Simulation summary

- Al2PSb (R3m), -0.5% biaxial strain in the (10-10) plane: DFT-PBEsol volume 24 Å³ per atom
- TiSiO4 (P2): DFT (r2SCAN) volume 15 Å³ per atom
- zinc-blende SiGe (F-43m), -1.6% biaxial strain in the (110) plane: WC volume 21 Å³ per atom
- Mn3FeGe4 (R3), at 4 GPa: DFT-PBE volume 13 Å³ per atom
- hcp Mg (P63/mmc): BLYP volume 23 Å³ per atom [experiment: volume = 23.24 Å³/atom (diffraction)]
- Sn2GePb (P3m1): DFT-PBEsol volume 33 Å³ per atom
- t-hafnia: PET-MAD-S 1.6 (machine-learned potential) volume 11 Å³ per atom [experiment: HfO2 (P21/c): volume = 11.53 Å³/atom (diffraction)]
- YAlInN3 (P3m1): DFT (r2SCAN) volume 12 Å³ per atom
- α-vanadium(V) oxide, (100) plane strained biaxially by +1%: PET-OMat-S (machine-learned potential) (remark: doubtful: it relaxed to a cell whose proportions differ from the given one's by over 8%) volume 14 Å³ per atom [experiment: unstrained V2O5 (Pmmn): volume = 12.80 Å³/atom (292 K, diffraction)]
- MnW2Si (Fm-3m): MACE-MPA-0 (machine-learned potential) (remark: not the ground state) volume 14 Å³ per atom
- GaIn5N6 (P3m1), uniaxial strain ∥ [0001]: -2.4%: GFN1-xTB (tight binding) volume 16 Å³ per atom
- HfFe6Ga6 (Immm), (001) plane strained biaxially by +3%: PET-OMat-S (machine-learned potential) volume 14 Å³ per atom
- VCoSi (F-43m): DFT (LDA) volume 13 Å³ per atom [experiment: VCoSi (Pnma): volume = 12.23 Å³/atom (293 K, diffraction)]
- Ba2ZrPbO6 (P4/mmm): vdW-DF-C09 volume 15 Å³ per atom
- HgMnSi (F-43m): DFT-PBE (remark: not the ground state) volume 20 Å³ per atom
- GaB5N6 (P-62m), (11-20) plane strained biaxially by -2.4%: GFN1-xTB (tight binding) (remark: doubtful: it relaxed to a cell whose proportions differ from the given one's by over 8%) volume 10 Å³ per atom
- ZrPtS2Se2 (P3m1): rev-vdW-DF2 volume 22 Å³ per atom
- α-Sn (Fd-3m): GFN1-xTB (tight binding) volume 34 Å³ per atom [experiment: volume = 34.19 Å³/atom (diffraction)]
- AlB3N4 (Pmm2), 8 GPa: PBE+D3(BJ) volume 9 Å³ per atom
- Ru4HfNbSi4 (P4/mmm): PET-OMat-S (machine-learned potential) volume 15 Å³ per atom
- InGaAl2As2Sb2 (Pm), (001) plane strained biaxially by +1.2%: DFT-PBE volume 29 Å³ per atom
- CaCd2PSb (P3m1): DFT-PBE volume 26 Å³ per atom
- CoCuAl2 (P4/mmm): DFT-PBE volume 13 Å³ per atom
- AlNbRu6 (P4/mmm), +2.4% biaxial strain in the (001) plane: PET-OMat-S (machine-learned potential) volume 15 Å³ per atom